We ran HSE06@PBE on a sheet of 2H-WTe2 (P63/mmc) (2 layers) and found that its ionization energy is 4.8 eV. We ran DFT-LDA on trigonal In$_9$Ga$_3$Se$_9$TeS$_2$ (P31m) (remark: doubtful: it includes the strain energy of another functional's geometry) and found that its energy of formation is -0.5 eV/atom. Experimentally, GeS (orthorhombic layered, Pnma) has an ionisation energy of 5.74 eV (XPS). When a two-dimensional structure of orthorhombic GeS (Pnma) (3 layers) is calculated with DFT-LDA, the ionization energy is 5.3 eV. Experimentally, GaAlO3 (alloy, R-3c) has a band gap of 6.45 eV (film, XPS energy-loss onset). When the (0001) surface plane of rhombohedral GaAlO$_3$ (R$\bar{3}$) (17.7 Å film) is calculated with HSE06@PBE, the calculated band gap is 5.6 eV. When monoclinic Sc$_4$AlInN$_6$ (C2/m) is calculated with DFT (PBEsol), the mean electronic relative permittivity is 9.200 and the long-wavelength refractive index (mean over directions) is 3.033. We ran MACE-MPA-0+D3(BJ) (machine-learned potential) on BaSrHfZrO6 (I-4) and found that its volume is 14 Å³/atom. When orthorhombic Ga$_3$AlAs$_4$ (Amm2) is calculated with DFT (PBE), the lattice constant a is 4.066 Å, the lattice constant b is 8.123 Å and the lattice constant c is 11.47 Å. When a neutral indium antisite on the tellurium site ($\mathrm{In_{Te}}$) in trigonal In$_2$Ga$_2$Se$_3$Te (P3m1) (32-atom cell, from the pure elements) is calculated with optB86b-vdW (remark: doubtful: it includes the strain energy of another functional's geometry), the defect formation energy is 1.3 eV. We ran DFT (PBEsol) on monoclinic Ge$_3$Sn$_3$N$_8$ (Pm) (remark: doubtful) and found that its energy of formation is 0.1 eV/atom. We ran r2SCAN meta-GGA on monoclinic V$_2$TaMoC$_4$ (C2/m) and found that its calculated band gap is 0.0 eV. We ran PET-OMat-S (machine-learned potential) on NbTaV2Se8 (P-1) and found that its transverse speed of sound in a polycrystal is 2.602 km/s and its elastic Debye temperature is 306.7 K. When rhombohedral InSbSeTe$_2$ (R3m) is calculated with MACE-MPA-0+D3(BJ) (machine-learned potential), the energy of formation is -0.3 eV/atom.